Within LDA+U, the (10-10) surface of DyAgSn (P63mc) (4.1 Å film) is found to have a calculated energy band gap of 0.00 eV. Within HSE12, the (11-20) surface plane of LiReO₃ (R3c) (slab thickness = 5.1 Å) (remark: doubtful) is found to have a calculated direct band gap of 0.598 eV. The (10-11) surface plane of Li₂CaAg₂P₂ (R-3m) (slab thickness = 3.6 Å) was studied in r²SCAN, where its ionization potential (IP) equals 3.04 eV. In₂GaAlSb₄ (Pm) was studied in r²SCAN, where its unit-cell parameter a equals 7.784 Å, its b equals 4.494 Å and its cell parameter along the c axis equals 14.91 Å. Within HSE, Hf_Ca in calcium stannate (R-3) (substitution level 1/6) is found to have a calculated widest DOS gap near the Fermi level EF of 1.665 eV and a calculated ε(lowest unoccupied) − ε(highest occupied) of 1.450 eV. In the lab, undoped CaSnO3 (R-3) shows a band gap of 4.4 eV (powder, optical absorption). A neutral In vacancy (site 1 of 2) in In3GaSb4 (P-4m2) (32-atom cell) was studied in mBEEF, where its calculated ε(lowest unoccupied) − ε(highest occupied) equals 0.000 eV. MnCu₂Al Heusler alloy was studied in GGA-PBEsol, where its unit-cell parameter a equals 5.848 Å. When it is measured, a = 5.949 Å (L21, 298 K). Pd₃Te₂Se₂ (Cm) was studied in SCAN+rVV10, where its density of electronic states g(E) within roughly 0.4 eV on either side of the Fermi level equals 0.403 states/eV per atom. Within GGA-PBEsol, V_Cu (q = 0) in AgCu₂Al₄ (R-3m) (28-atom host supercell, chemical potentials taken from the elemental phases) is found to have a defect formation enthalpy ΔHf of 0.92 eV. Sn3SiGe (Imma) was studied in r²SCAN, where its bulk elastic modulus equals 54 GPa. Within LDA, CaY4Rh5 (P4/mmm) is found to have a density of electronic states g(E) within roughly 0.2 eV on either side of the Fermi level of 0.465 states/eV per atom. Nb₄GaSb₂ (I4/mcm) was studied in PET-OMat-S (machine-learned potential), where its bulk elastic modulus equals 121 GPa.